Calculated properties

Experimentally, AgIn5Te8 (P-42m) has a band gap of 1.11 eV (optical). HISS predicts that AgIn5Te8 in P-42m, No. 111 has a computed electronic band gap at the HISS level of 1.35 eV and a computed smallest vertical gap relative to the band gap E_g, both from HISS of 0.00 eV.
HISS gives ordered Mg0.2Cd0.8S in I-4, No. 82 a computed electronic band gap at the HISS level of 3.07 eV and a computed smallest vertical gap relative to the band gap E_g, both from HISS of 0.00 eV.
HISS gives Al2CTe in I-42d, No. 122 a computed electronic band gap at the HISS level of 1.72 eV and a computed smallest vertical gap relative to the band gap E_g, both from HISS of 0.00 eV.
In experiments on ZnO (P63mc), the band gap is 3.3 eV (298 K). HISS predicts that ZnO has a computed electronic band gap at the HISS level of 3.45 eV and a computed smallest vertical gap relative to the band gap E_g, both from HISS of 0.00 eV.
HISS gives CuZn2GaS4 in I-42m, No. 121 a computed electronic band gap at the HISS level of 3.21 eV and a computed smallest vertical gap relative to the band gap E_g, both from HISS of 0.00 eV.
HISS predicts that Cs3Tl(SO4)2 in Pmn21, No. 31 has a computed electronic band gap at the HISS level of 7.05 eV and a computed smallest vertical gap relative to the band gap E_g, both from HISS of 0.04 eV.
HISS gives ordered ZnSn0.5Ge0.5N2 in Pmn21, No. 31 a computed electronic band gap at the HISS level of 2.72 eV and a computed smallest vertical gap relative to the band gap E_g, both from HISS of 0.00 eV.
Experimentally, MgSnO3 (phase not stated) has an optical gap of 3.38 eV (film, direct allowed, spray-deposited from 1:1 Mg:Sn solution, annealed at 500 C, Tauc plot). HISS gives LiNbO3-type MgSnO3 a computed electronic band gap at the HISS level of 5.16 eV and a computed smallest vertical gap relative to the band gap E_g, both from HISS of 0.12 eV.
HISS gives BaMg2O3 in Immm, No. 71 a computed electronic band gap at the HISS level of 5.43 eV and a computed smallest vertical gap relative to the band gap E_g, both from HISS of 0.34 eV.
Experimentally, SrSnO3 (Pnma) has a band gap of 4.1 eV. HISS predicts that orthorhombic SrSnO3 in Pnma, No. 62 has a computed electronic band gap at the HISS level of 4.54 eV and a computed smallest vertical gap relative to the band gap E_g, both from HISS of 0.04 eV.